Calculated properties

crystal & space group & system & theory & bulk modulus [GPa] & experiment \\
\hline
platinum (Pt) & - & - & DFT-PBE & 245 & bulk modulus = 278.3 GPa (fcc) \\
cubic mercuric telluride & - & using the CdTe cell parameters & CHGNet 0.3.0 (machine-learned potential) & 28 & unstrained HgTe (F-43m): bulk modulus = 45.5 GPa \\
MnCdSeTe & P3m1 & - & PET-OMat-S (machine-learned potential) & 53 & - \\
ZrSi & Fm-3m & - & DFT-PBE & 114 & - \\
iron (Fe) & Im$\bar{3}$m & initial structure: Fmmm & DFT-PBEsol & 227 & bulk modulus = 168 GPa (293 K) \\
tin (Sn) & Pm$\bar{3}$m & - & PBEsol+D3(BJ) & 61 & Sn (tetragonal, I41/amd): bulk modulus = 55.4 GPa (298 K) \\
cubic TiS2 & Fd-3m & - & DFT (LDA) & 62 & TiS2 (P-3m1): bulk modulus = 45.9 GPa (by x-ray diffraction under pressure) \\
BaCa$_{2}$Bi$_{2}$ & P$\bar{3}$m1 & - & DFT (LDA) & 32 & - \\
lithium bismuthate (LiBiO$_{3}$) & R$\bar{3}$c & - & MACE-MPA-0 (machine-learned potential) & 105 & - \\
SnSiO4 & P2 & - & DFT-PBE & 25 & - \\
germanium (Ge) & - & - & DFT-PBEsol & 68 & bulk modulus = 76.8 GPa \\
FeCoPtNi & Pmmm & - & SevenNet-l3i5 (machine-learned potential) & 203 & - \\